First-principles data

1. tetragonal lithium aluminum telluride (LiAlTe2) (P41212, No. 92): r2SCAN+rVV10 calculated band gap E_g 2.31 eV
2. LiGaS2 (Pna21): an optimally tuned hybrid with spin-orbit coupling calculated band gap E_g 5.12 eV [measured: optical gap 4.02 eV (at 80 K, from a Tauc plot of absorption, on a single crystal)]
3. monoclinic Ag3F8 (P21/c, No. 14): r2SCAN calculated band gap E_g 0.47 eV
4. orthorhombic Hf2ON2 (Pbcn, No. 60): HSE06 calculated band gap E_g 3.04 eV
5. hexagonal Tm3Pd3Ge2Si (P-62m, No. 189): PBE (remark: 4f levels left out) calculated band gap E_g 0.00 eV
6. CsSnBrCl2 (P4/mbm): HSEsol calculated band gap E_g 1.03 eV [measured: CsSnBrCl2 (alloy, Pm-3m): band gap 2.42 eV (diffuse reflectance)]
7. orthorhombic lutetium chromite: r2SCAN+U calculated band gap E_g 3.03 eV
8. trigonal LuAuTe2 (P3m1, No. 156): r2SCAN+rVV10 calculated band gap E_g 0.95 eV
9. monoclinic CrTi2VO8 (C2, No. 5): r2SCAN calculated band gap E_g 1.06 eV
10. tetragonal RbMoF6 (P42/mcm, No. 132): PBE calculated band gap E_g 0.22 eV
11. tetragonal strontium zinc oxide (SrZnO2) (I-42d, No. 122): r2SCAN calculated band gap E_g 2.52 eV [measured: SrZnO2 (Pnma): band gap 3.95 eV (nanostructure, optical absorption edge)]
12. monoclinic LiCoP2O7 (P21, No. 4): r2SCAN+U calculated band gap E_g 1.60 eV